formula & symmetry & case & method & remark & result & lab value \\
\hline
Ac$_{2}$SiCl$_{2}$ & P$\bar{3}$m1 & - & TASK & - & electron effective mass 0.41 electron masses & - \\
BaGd$_{2}$Se$_{3}$ & P$\bar{3}$m1 & - & DFT-PBEsol & not the ground state & elastic constant C13 48.56 GPa; elastic constant C33 98.36 GPa; elastic constant C44 56.55 GPa; largest spin moment on one atom 6.799 μB; Poisson's ratio (Hill average) 0.255; longitudinal speed of sound in a polycrystal 3.954 km/s & - \\
CdGeCl6 & R-3 & on the lattice of CdSnCl6 & hybrid DFT (HSE06) & - & computed smallest direct gap 2.791 eV; shear modulus (Hill average) 9.02 GPa; Young's modulus (Hill average) 22.75 GPa; elastic constant C11 24.80 GPa; elastic constant C12 6.26 GPa; elastic constant C13 11.00 GPa & - \\
BaCu$_{2}$SiTe$_{4}$ & I222 & - & hybrid DFT (HSE06) & - & onset of strong absorption (10 per μm) 2.573 eV; reflectance at 589 nm 26.86 %; refractive index at 589 nm 3.147; extinction coefficient at 589 nm 0.126; refractive index at 193 nm 1.790; extinction coefficient at 193 nm 2.161 & - \\
LuCuSSe & C2/m & - & PET-OMAD-S (machine-learned potential) & - & lowest optical phonon at the zone centre (negative if imaginary) 55.74 cm⁻¹ & - \\
W$_{3}$Si$_{2}$ & P4/mbm & -1% biaxial strain in the (001) plane & DFT-PBEsol & - & energy relative to the unstrained cell 2.745 meV/atom; mean in-plane stress, positive in tension -3.339 GPa & - \\
Fe2Pd3Ni3 & Pm & - & PBEsol+SOC & - & density of states within about 0.2 eV of the Fermi level 1.048 states/eV per atom; largest spin moment on one atom 2.751 μB; largest orbital moment on one atom, in size 0.062 μB & - \\
W$_{3}$C$_{2}$ & Cmcm & - & rev-vdW-DF2 & - & density of states within about 0.2 eV of the Fermi level 0.327 states/eV per atom & - \\
MnFePtNi5 & Amm2 & +3% uniaxial strain along [100] & PET-OMat-S (machine-learned potential) & - & volume 12.0 Å³ per atom & - \\
Ga7P6Sb & R3m & - & DFT (r2SCAN) & - & formation energy -0.43 eV per atom & - \\
Mg2Sn5S5Se2 & R3m & - & hybrid DFT (HSE06) & - & computed band gap 0.00 eV & - \\
EuHg & Pm$\bar{3}$m & - & DFT-PBEsol & - & computed band gap 0.00 eV & - \\
BaInTe$_{2}$F & P4/mmm & - & DFT (r2SCAN) & - & volume 30.1 Å³ per atom & - \\
2H-vanadium ditelluride & - & on the lattice of TaTe2 & r2SCAN+D3(BJ) & - & mean distance to the nearest neighbour 2.728 Å; mean distance from the V site to its 6 nearest neighbours 2.728 Å & - \\
C8H7BrO2 & P-1 & +2% biaxial strain in the (001) plane & rVV10 & - & energy relative to the unstrained cell 0.356 meV/atom; mean in-plane stress, positive in tension 0.330 GPa & - \\
KFeP & P4/nmm & at 1.5 GPa & hybrid DFT (HSE06) & - & computed band gap 0.00 eV & - \\
Fe$_{2}$Co$_{3}$Pt & P$\bar{3}$m1 & - & DFT-PBEsol & - & formation energy -0.02 eV per atom & - \\
Pt$_{2}$CuAl$_{4}$ & I4/mmm & - & EAM (force field) & - & lowest optical phonon at the zone centre (negative if imaginary) 60.15 cm⁻¹ & - \\
Cu$_{7}$Au & P$\bar{6}$m2 & - & EAM (force field) & - & elastic constant C44 19.53 GPa; Poisson's ratio (Hill average) 0.390; longitudinal speed of sound in a polycrystal 3.829 km/s; transverse speed of sound in a polycrystal 1.624 km/s; elastic Debye temperature 234.9 K & - \\
Ta$_{3}$Nb$_{2}$CrC$_{6}$ & P3m1 & -4.5% uniaxial strain along [1-100] & DFT-PBEsol & - & density of states within about 0.4 eV of the Fermi level 0.406 states/eV per atom; spin polarisation near the Fermi level 15.44 %; largest spin moment on one atom 1.476 μB; energy relative to the unstrained cell 33.77 meV/atom; uniaxial stress, positive in tension -22.55 GPa & - \\
Al$_{2}$AgAuO$_{4}$ & P$\bar{6}$m2 & - & SevenNet-l3i5 (machine-learned potential) & - & shear modulus (Hill average) 56.46 GPa; Young's modulus (Hill average) 151.6 GPa; elastic constant C11 271.5 GPa; elastic constant C12 97.58 GPa; elastic constant C13 80.37 GPa; elastic constant C33 398.5 GPa & - \\
C$_{13}$H$_{11}$Br$_{2}$N$_{2}$Sb & Cm & - & PET-MAD-S 1.6 (machine-learned potential) & - & volume 13.2 Å³ per atom & volume = 12.23 Å³/atom (120 K, diffraction) \\
Cs2UI6 & Fm-3m, no. 225 & - & PBEsol+SOC & - & magnetic moment 0.18 μB per atom & - \\
Ta3B4 & Immm & - & BEEF-vdW & - & volume 10.4 Å³ per atom & volume = 10.30 Å³/atom (diffraction) \\